Formula  Space group  System  Method  Result  measured
hexagonal Au₂AgSn  P6̄m2, #187  -  DFT (PBEsol)  electronic DOS in a window of about ±0.2 eV centered on the Fermi energy 0.489 states/eV per atom; Fermi velocity averaged over the Fermi surface 7.972 10⁵ m/s  -
tetragonal Pb₂TiNbO₆  P4/mmm, #123  -  DFT (PBEsol)  electronic DOS in a window of about ±0.2 eV centered on the Fermi energy 0.242 states/eV per atom; near-EF spin polarization 2.28 %  -
hexagonal Ga₂NP  P6̄m2, #187  -  DFT-LDA  V/N 19 A^3/atom  -
orthorhombic antimony triselenide (Sb₂Se₃)  Pnma, #62  -  DFT-LDA  V/N 26 A^3/atom  volume 26.92 Å³/atom (diffraction)
L10 NiFe  P4/mmm, #123  +2% strain applied along the [001] axis  DFT (PBEsol)  mean transverse strain ε_trans -0.749 %  -
2H-cuprous aluminate  P6₃/mmc, #194  -  PBE+D4+U  calculated lowest direct band-gap energy E_dir 3.370 eV  -
trigonal ordered Cd₀.₅Zn₀.₅S₀.₅Se₀.₅  P3m1, #156  -  PW91  lowest zone-centre optic mode frequency (negative when imaginary) 51.49 cm-1  -
hexagonal HfNbN₂  P6̄m2, #187  at 5 GPa  DFT (PBEsol)  volume change -1.550 %  -